Calculated properties

Formula, Symmetry, Functional, Volume [Å³/atom], measured
CaGe2Rh2, "I4/mmm, no. 139", r²SCAN, 17.9, -
Cl3GeRb, "R3m, no. 160", r²SCAN+rVV10, 29.5, Cl3GeRb (P21/m): volume = 30.86 Å³/atom (diffraction)
ThCr2Si2-type LuIr2Si2, I4/mmm, r²SCAN, 16.0, -
AgBiCr2O8, "I-4, no. 82", r²SCAN+rVV10, 12.2, volume = 12.94 Å³/atom (diffraction)
KSr5TaO8, Immm, r²SCAN, 17.4, -
Ca2ClF13P2, "P-1, no. 2", HSE06, 14.2, -
KBi2F7, R-3m, r²SCAN, 16.9, -
Rh2GeSb, P21/c, r²SCAN, 16.9, -